First-principles data

## Sn₂GeSiO₈ (Pmmm, orthorhombic)
BLYP results
remark: without LO-TO splitting
highest-frequency Γ mode without LO–TO splitting: 788 cm-1

## Rh₃Hf (Pm3̄m, cubic), under biaxial strain of -3.6% in the (001) plane
r2SCAN meta-GGA results
remark: without LO-TO splitting
highest-frequency Γ mode without LO–TO splitting: 232 cm-1

## InCuAg₂ (P4/mmm, tetragonal)
DFT (PBEsol) results
remark: without LO-TO splitting
highest-frequency Γ mode without LO–TO splitting: 177 cm-1

## V₂CN (P4/mmm, tetragonal)
vdW-DF-C09 results
remark: without LO-TO splitting
highest-frequency Γ mode without LO–TO splitting: 620 cm-1

## Nb₂Hf₃Se₁₀ (I4/mmm, tetragonal)
MACE-MPA-0 (machine-learned potential) results
remark: without LO-TO splitting
highest-frequency Γ mode without LO–TO splitting: 169 cm-1

## Mg2ZnO3 (I4/mmm)
DFT (PBEsol) results
remark: without LO-TO splitting
highest-frequency Γ mode without LO–TO splitting: 558 cm-1

## Ni₂NBr (P4̄m2, tetragonal)
PET-OMAD-S (machine-learned potential) results
remark: without LO-TO splitting
highest-frequency Γ mode without LO–TO splitting: 606 cm-1

## CdMg₃O₄ (Pm3̄m, cubic), keeping the Mg₃ZnO₄ lattice
SevenNet-0 (machine-learned potential) results
remark: without LO-TO splitting
highest-frequency Γ mode without LO–TO splitting: 613 cm-1

## GeSi₃ (R3m, rhombohedral)
DFT-LDA results
remark: without LO-TO splitting
highest-frequency Γ mode without LO–TO splitting: 502 cm-1
experiment: Si0.75Ge0.25 (diamond-type random alloy, Fd-3m): highest zone-centre phonon 502 cm⁻¹ (film, 300 K, Raman scattering)

## GaInSSe, sheet
CHGNet 0.3.0 (machine-learned potential) results
remark: without LO-TO splitting
highest-frequency Γ mode without LO–TO splitting: 243 cm-1

## rocksalt PbSe, under biaxial strain of -2% in the (001) plane
revTPSS results
remark: without LO-TO splitting
highest-frequency Γ mode without LO–TO splitting: 82 cm-1
experiment: unstrained PbSe (NaCl type, Fm-3m): zone-centre TO phonon 44 cm⁻¹ (77 K)

## wurtzite ZnO (P63mc), +2% uniaxial strain along [1-100]
DFT-LDA results
remark: without LO-TO splitting
highest-frequency Γ mode without LO–TO splitting: 547 cm-1
experiment: ZnO (P63mc): highest zone-centre phonon 552 cm⁻¹ (the silent B1 mode, at 10 K, by inelastic neutron scattering, on a single crystal)

## β-Lu₂Si₂O₇, keeping the Sc₂Si₂O₇ lattice
PET-OMat-S+D3(BJ) (machine-learned potential) results
remark: without LO-TO splitting
highest-frequency Γ mode without LO–TO splitting: 1156 cm-1

## stannite HgCu₂GeS₄ (I4̄2m, tetragonal), under biaxial strain of +2.25% in the (001) plane
r2SCAN meta-GGA results
remark: without LO-TO splitting
highest-frequency Γ mode without LO–TO splitting: 362 cm-1

## AlSc₃N₄ (P4̄3m, cubic), ε_[110] = +1.5%, uniaxial
SevenNet-0+D3(BJ) (machine-learned potential) results
remark: without LO-TO splitting
highest-frequency Γ mode without LO–TO splitting: 684 cm-1

## B20 NiSi (P2₁3, cubic)
DFT (PBEsol) results
remark: without LO-TO splitting
highest-frequency Γ mode without LO–TO splitting: 385 cm-1
experiment: NiSi (Pnma): highest zone-centre phonon 398 cm⁻¹ (film, Raman scattering at room temperature)